First-principles data

HSE run on Ba2MgB2S6 (C2/m) finished: computed minimum vertical band gap = 2.812 eV
HSE run on Pb2OF2 (P4_2/nmc) finished: computed minimum vertical band gap = 4.161 eV
GW (G0W0@PBEsol) run on Ga2AlP3 (gallium aluminum phosphide) (Cc), (0 1 0) face, 5.8-Å-thick slab finished: computed minimum vertical band gap = 1.782 eV
optPBE-vdW run on AgGaP2Se6 (P-31c), isolated sheet, 2L finished: computed minimum vertical band gap = 0.701 eV; vs observed: bulk AgGaP2Se6 (α, orthorhombic, Pbca): band gap = 2.6 eV
HSEsol run on ZrTiO4 (zirconium titanium oxide), (110)-cut slab, ~7 Å thick ({100} of the parent tetragonal lattice) finished: computed minimum vertical band gap = 4.258 eV
GGA-PBEsol run on La2OSe2 (Cmc21) finished: computed minimum vertical band gap = 2.011 eV
LDA run on SC16 GaAs, (0 0 1) face, 6.9-Å-thick slab finished: computed minimum vertical band gap = 1.432 eV; vs observed: bulk GaAs (sphalerite, F-43m): band gap = 1.43 eV (at Γ)
vdW-DF2 run on Sc2InN3 (scandium indium nitride) (P4/nmm) finished: computed minimum vertical band gap = 0.358 eV
r²SCAN run on RbY2TlS4 (rubidium yttrium thallium sulfide) (P-6m2), (11-20) face, 8.0-Å-thick slab finished: computed minimum vertical band gap = 2.744 eV
GGA-PBEsol run on Ba2InO3Cl (P4/nmm), (1 0 0) face, 4.2-Å-thick slab finished: computed minimum vertical band gap = 2.102 eV
HSE run on Rb2TeBr6 (I4/m), (1 0 1) face, 6.2-Å-thick slab finished: computed minimum vertical band gap = 3.284 eV
HSE run on Zr2NiS4 (zirconium nickel sulfide) (Cm), (0 1 0) face, 5.5-Å-thick slab finished: computed minimum vertical band gap = 0.898 eV
HSE run on MgH2OCl2 (Pnma), (1 0 0) face, 4.4-Å-thick slab finished: computed minimum vertical band gap = 6.275 eV
HSE12 run on NaAsS2 (C2/c) finished: computed minimum vertical band gap = 2.507 eV; vs observed: NaAsS2 (P21/c): band gap = 2.23 eV
HSE run on Ti3Te4 (titanium telluride) (C2/m), (1 1 0) face, 3.6-Å-thick slab (remark: doubtful) finished: computed minimum vertical band gap = 0.437 eV
HLE17 run on PtS2 (platinum sulfide) (Fd-3m), (0 0 1) face, 7.5-Å-thick slab (remark: doubtful: the gap is so narrow that the bands may be crossed or inverted) finished: computed minimum vertical band gap = 0.084 eV
LDA run on Mg2Cd3Se2Te3 (Imm2), (1 0 0) face, 6.7-Å-thick slab (remark: doubtful: the cells may differ in a second way, such as a distortion that only some of them made, so their differences needn't come from the stated change) finished: computed minimum vertical band gap = 1.547 eV
r2SCAN+SOC run on PbS2 (lead sulfide) (Pa-3), (0 0 1) face, 10.3-Å-thick slab finished: computed minimum vertical band gap = 0.856 eV
HSE run on Rb2MgCl2Br2 (I4/mmm), (001) surface, 8.4 Å film finished: computed minimum vertical band gap = 5.669 eV
HSE run on SrGeF6 (R-3m) finished: computed minimum vertical band gap = 8.280 eV
mTASK run on InSe3 (indium selenide) (P1), isolated sheet, 1 ML finished: computed minimum vertical band gap = 2.067 eV
HSE run on InGa4P4As (R3m), (11-20) face, 7.9-Å-thick slab finished: computed minimum vertical band gap = 2.361 eV
HSE03 run on Li2PbGeS3Se (Cm), (0 1 0) face, 9.2-Å-thick slab finished: computed minimum vertical band gap = 2.817 eV
HSEsol run on Ca-Ag-Bi compound CaAgBi (P6_3mc), (10-10) face, 8.3-Å-thick slab finished: computed minimum vertical band gap = 0.406 eV
GGA-PBEsol run on KLiCu2Cl4 (potassium lithium copper chloride) (I222), (0 0 1) face, 12.0-Å-thick slab finished: computed minimum vertical band gap = 2.339 eV
rev-vdW-DF2 run on SrAuP (strontium gold phosphide) (P2_13) finished: computed minimum vertical band gap = 0.941 eV
r²SCAN run on KTlS (potassium thallium sulfide) (P2_1/m), (1 0 0) face, 5.6-Å-thick slab finished: computed minimum vertical band gap = 2.049 eV
sX-LDA run on RbKMgH4 (rubidium potassium magnesium hydride) (I4mm), (1 0 0) face, 10.1-Å-thick slab finished: computed minimum vertical band gap = 2.923 eV
HSE run on In2Ga2P3As (Cm) finished: computed minimum vertical band gap = 1.247 eV
HSE06@PBE run on InAlPAs (Pmn21), (100) surface, 10.2 Å film finished: computed minimum vertical band gap = 1.743 eV
HSE run on CaAuAs (calcium gold arsenide) (P6_3mc) (remark: doubtful: the k-points may have missed a band edge, or a crossing of bands) finished: computed minimum vertical band gap = 0.339 eV
HSE run on RuGa2 (Fddd) finished: computed minimum vertical band gap = 1.523 eV